Rb4AuI3 (Cmmm), at 4 GPa by GGA-PBEsol -> atomic volume 38 Å3/atom
YHfGe (P4/nmm) by GGA-PBEsol -> theoretical E_gap 0.0 eV
Na2Al2PoTe3 (Fmm2) by GGA-PBEsol (remark: doubtful) -> ε_s 17
FrBiF6 (R-3) by SOGGA -> ΔE_f -2.2 eV per atom
RbCrF6 (R-3), -2.4% biaxial strain in the (0001) plane by HSE06 -> lowest Γ-point phonon frequency excluding acoustic modes (imaginary reported as negative) -233.2 cm⁻¹
Pb4SeTe3 (Pmmm) by r2SCAN0+SOC -> atomic volume 33 Å3/atom
SrPt2ZnIn (I-4m2) by M06-SX -> density of states N(E) averaged over approximately E_F ± 0.2 eV 0.298 states/eV per atom
Ba2AgCu (R3m) by HSE06 (remark: without LO-TO splitting) -> highest Γ-point phonon frequency 124 cm⁻¹
L12 FePt3 (Pm-3m), -1.5% [110] uniaxial strain by HSE06 (remark: not the ground state; without LO-TO splitting) -> highest Γ-point phonon frequency 199 cm⁻¹
rocksalt ZrC by SG4 (remark: without LO-TO splitting) -> highest Γ-point phonon frequency 448 cm⁻¹ [lab value: zone-centre TO phonon = 434 cm⁻¹ (zone-centre optical mode, TO and LO not distinguished)]
WMoIrAl (Pmmm) by r²SCAN -> theoretical density 13.97 g/cc, mean nearest-neighbour distance 2.629 Å, lattice parameter a 3.122 Å, lattice constant b 4.231 Å, unit-cell parameter c 4.489 Å, average of the 12 shortest interatomic distances from the Al site 2.816 Å
Ta4Ru3 (P6/mmm) by GGA-PBEsol -> theoretical E_gap 0.0 eV
TaMo2 (Cmcm) by AM05 -> density of states N(E) averaged over approximately E_F ± 0.2 eV 0.519 states/eV per atom
Sn3O4 (P2_1/c), +2.4% isotropic strain within the (100) plane by rVV10 -> theoretical E_gap 2.1 eV [lab value: Sn3O4 (P21/c): band gap = 2.61 eV (nanostructure, diffuse reflectance)]
SrMgS2O8 (R-3), (0001) biaxial strain, ε_∥ = +3%, ε_⊥ = 0 by HSE06 -> theoretical E_gap 7.6 eV
Sr3Ti2ZrO9 (P-3m1) by HSE03 -> theoretical minimum direct energy gap 3.682 eV
Hf2Al (P-62m) by PET-MAD-S 1.6 (machine-learned potential) -> elastic stiffness c44 63.71 GPa, Poisson's ratio (Voigt–Reuss–Hill average) 0.293, polycrystalline longitudinal sound velocity 3.919 km/s, transverse sound velocity v_t of the polycrystalline aggregate 2.119 km/s, θ_D^el 257.0 K
InHgBi2As2 (Pm), keeping the CdHgBi2As2 lattice by HSE06 -> density of states N(E) averaged over approximately E_F ± 0.2 eV 0.408 states/eV per atom
Al3BN2P2 (P-4m2) by LDA -> ΔE_f -0.9 eV per atom
NaBeP (P4/nmm) by GGA-PBEsol -> theoretical minimum direct energy gap 1.518 eV
MgHgZn2S4 (I-42m) by PET-OMat-S (machine-learned potential) -> elastic stiffness c44 33.44 GPa, Poisson's ratio (Voigt–Reuss–Hill average) 0.321, polycrystalline longitudinal sound velocity 4.552 km/s, transverse sound velocity v_t of the polycrystalline aggregate 2.338 km/s, θ_D^el 276.4 K
Mg2C (Fm-3m), +3% isotropic strain within the (001) plane by BLYP -> strain energy 19.18 meV/atom, direction-averaged in-plane stress σ_ip (positive for tension) 6.989 GPa
B2NP (P-4m2), under an applied pressure of 6 GPa by LDA -> theoretical minimum direct energy gap 1.130 eV
Nb3Rh (Pm-3n) by LDA -> density of states N(E) averaged over approximately E_F ± 0.4 eV 0.910 states/eV per atom
Cs2AsNO6 (Pmm2) by evGW0@r2SCAN -> theoretical E_gap 6.4 eV
SnPtS2Se2 (C2/m), +0.8% [001] uniaxial strain by rVV10 -> strain energy 0.453 meV/atom, stress along the uniaxial loading direction (positive for tension) 0.791 GPa
cubic TaC by MACE-MPA-0 (machine-learned potential) -> ΔE_f -0.6 eV per atom [lab value: formation enthalpy = -150.7 kJ/mol (fcc, 298 K)]
Sr2AlNbO6 (P4/mmm) by MACE-MPA-0 (machine-learned potential) -> ΔE_f -3.1 eV per atom
Mn4Ni4BiSb3 (P-43m) by PBEsol+DMFT -> largest local d moment surviving at long times in the paramagnet 3.685 μ_B, maximum instantaneous local moment of a d shell 3.813 μ_B
In2TeS4 (C2/m) by r2SCAN+D3(BJ) -> atomic volume 26 Å3/atom
Sr2H4SeS3 (Cm), -3% [001] uniaxial strain by optB86b-vdW -> theoretical E_gap 3.1 eV
Ba2Sr2AsBiO (Imm2) by HISS -> hole conductivity effective mass (directional harmonic mean) 0.326 m₀, VRH shear modulus G 24.01 GPa, Young's modulus (Voigt–Reuss–Hill average) 59.81 GPa, highest Gamma-point phonon wavenumber of the calculated cell 320.5 cm⁻¹, formation energy referenced to the I4mm phases of Sr4AsBiO and Ba4AsBiO 11.65 meV/atom, Poisson's ratio (Voigt–Reuss–Hill average) 0.245